Hf2NiO5 (I4/m, No. 87) by PBE -> mass density 9.52 g/cm³, E_hull (compound itself excluded from the hull) 164 meV atom⁻¹, E_coh per atom 6.79 eV per atom
MnSe (Cc) by r²SCAN -> average volume per atom 26 Å³/atom [observed: MnSe (P63mc): volume 24.70 Å³/atom (diffraction)]